Simulation summary

CHGNet 0.3.0 (machine-learned potential) predicts that ScSr2VO6 (No. 123) (P = 2 GPa) has a cell volume per atom of 12.6 Å³/atom.
MACE-MPA-0 (machine-learned potential) predicts that KScHf2O6 (No. 12) has an enthalpy of formation of -3.32 eV atom⁻¹.
PET-MAD-S 1.6 (machine-learned potential) predicts that HfCrFe2 (No. 123) has a lowest optical phonon frequency at Γ (imaginary shown as negative) of 91.96 cm^-1.
vdW-DF-cx predicts that AuZn2 (No. 139) ([110] axis strained uniaxially by +2.25%) has a density of states within about 0.2 eV of the Fermi energy of 0.240 states/eV per atom and a Fermi-surface average of vF of 12.11 10⁵ m/s.
LDA predicts that WHfV2O8 (Cmmm) has a magnetic moment per atom of 0.28 Bohr magnetons per atom.
LDA predicts that AgAu2 (No. 71) (-4.5% (001) biaxial strain) has a density of states within about 0.2 eV of the Fermi energy of 0.277 states/eV per atom, an elastic strain energy of 44.67 meV atom⁻¹ and a ⟨σ∥⟩ (tension positive) of -9.096 GPa.
rigid-ion Morse (force field) predicts that ordered Mg0.5Zn0.5O (No. 12) ([100] axis strained uniaxially by -3.6%) has a cell volume per atom of 9.1 Å³/atom.
PET-OMat-S (machine-learned potential) predicts that NbTi5C2N2 (No. 5) (+1% (001) biaxial strain) has a cell volume per atom of 12.0 Å³/atom.
When InN (F-43m) is measured, the highest zone-centre phonon is 457 cm⁻¹ (film, Raman scattering). LDA gives zinc-blende indium nitride ([111] axis strained uniaxially by -2%) (remark: without LO-TO splitting) an ω_max(Γ) of 477 cm^-1.
PW91 gives Ga2TeS (R-3m) a calculated bandgap of 0.00 eV.
PBE+D3(BJ) gives ordered AlP0.75As0.25 (No. 160) a calculated bandgap of 1.35 eV.
RPBE predicts that Fe3Rh2Co3Ga2 (No. 99) (remark: doubtful: it includes the strain energy of another functional's geometry) has an enthalpy of formation of -0.24 eV atom⁻¹.
GGA-PBE predicts that Ga5InN6 (No. 10) has a calculated direct band gap of 1.171 eV.
GGA-PBE predicts that In4Ga2P5As (No. 6) (-2% (100) biaxial strain) has a lattice parameter along the a axis of 5.961 Å, a unit-cell parameter b of 4.042 Å, a c of 12.17 Å, a ρ of 4.693 g/cm3, an average nearest-neighbor distance of 2.465 Å and a minimum first-shell distance around In of 2.538 Å.
In experiments on unstrained PdSn4 (Ccce), the volume is 23.55 Å³/atom (diffraction). GGA-PBEsol predicts that PdSn4 (No. 68) ([001] axis strained uniaxially by -1.5%) has a cell volume per atom of 23.4 Å³/atom.
GGA-PBEsol gives Pb2LaNbO6 (No. 25) ([001] axis strained uniaxially by -2%) (remark: doubtful) a mh* (harmonic average over directions) of 0.917 mₑ.